## Ca$_2$TiGeO$_6$ [No. 14]
r2SCAN, of the electrons alone, at long wavelengths results
refractive index: 2.182
birefringence: 0.042

## Ba$_4$BiAsO [No. 107]
DD-RSH-CAM with spin-orbit coupling results
theoretical excess of the least direct gap over the band gap by DD-RSH-CAM: 0.00 eV

## NaBa$_2$TlPo$_4$ [No. 121]
r2SCAN, of the electrons alone results
birefringence: 0.014
refractive index: 3.276

## tetragonal CsN3 [I4/mcm]
r²SCAN results
density: 3.33 g/cm³
energy above competing phases: -20 meV/atom
cohesive energy: 3.95 eV/atom
expt.: density = 3.5 g/cm³ (approximate)

## YB$_{12}$ [No. 225]
r²SCAN results
root-mean-square Fermi velocity: 10.69 10⁵ m/s

## LaIr$_3$Al$_2$ [No. 191]
GGA-PBE results
formation energy: -0.83 eV/atom

## ReIr$_3$B$_2$ [No. 139]
time-dependent LDA results
main peak of electron energy loss by TDDFT: 29.0 eV

## GaSnO(BO$_3$) [No. 62]
HSE results
theoretical least direct gap: 4.06 eV
theoretical band gap with spin-orbit coupling: 3.95 eV

## NaSbIF$_3$ [No. 2]
DD-r2SCANH with spin-orbit coupling results
excess of the least direct gap over the band gap by DD-r2SCANH: 0.06 eV

## SnS [No. 186]
r²SCAN results
electronic permittivity: 11.19
expt.: SnS (Pnma): electronic permittivity = 14 (single crystal, along c, 300 K, oscillator fit to polarised far-infrared reflectivity)

## SrCa2Pt [Cmcm]
r2SCAN, for the best-conducting or the mean polarisation results
remark: above a zero of ε1 at 3.01 eV that is too damped to count
energy of the lowest plasmon for the best-conducting or the mean polarisation: 9.16 eV

## CdBe2Br6 [Pmm2]
rev-vdW-DF2 results
density: 4.20 g/cm³
energy above competing phases: 47 meV/atom